DFT results

1. ZrRuCoSi2 [No. 119]: DFT-PBEsol bulk resistivity at room temperature 17.2 uOhm cm
2. La2PdCu [No. 123]: DFT (r2SCAN) density 7.596 g/cm3, mean nearest-neighbour (NN) spacing 3.164 Å, a-axis lattice constant 3.679 Å, c 7.230 Å, average Pd-site bond length (14 nearest neighbors) 3.383 Å
3. Sc2HfTe4 [No. 65]: vdW-DF2 theoretical electronic band gap 0.00 eV
4. WCrSi2C4 [P3m1]: DFT-PBEsol net spin moment 0.11 μB/atom
5. Ag4Au4Se3S [No. 8]: DFT-PBEsol ΔE_f 0.01 eV per atom
6. K2CdZrO4 [I-4]: r²SCAN+D3(BJ)-ATM ΔE_f -2.28 eV per atom
7. Zr6Ta3Ir2Rh [No. 65], (100) in-plane biaxial strain of +2.25%, no out-of-plane cell relaxation: PET-OMAD-S (machine-learned potential) softest optical mode frequency at q = 0 (negative if unstable) 38.54 cm-1
8. α-Bi2SeO5, biaxial ε_∥ = +3%, (001) plane: r²SCAN+D3(BJ) (remark: without LO-TO splitting) highest Γ-point phonon frequency 814 cm-1
9. VRuRhPt [No. 47]: PET-OMat-S (machine-learned potential) ΔE_f -0.37 eV per atom
10. Pb3SnSe4 [No. 166]: optB88-vdW theoretical minimum direct band gap 0.216 eV
11. MnP-type tungsten phosphide [No. 62], biaxial ε_∥ = +3%, (001) plane: DFT-PBEsol theoretical electronic band gap 0.00 eV [expt.: unstrained WP (Pnma): band gap 0 eV (a metal, no gap)]
12. Ta3VNb2Ru2 [No. 69]: DFT (r2SCAN) V/N 16.1 Å³/atom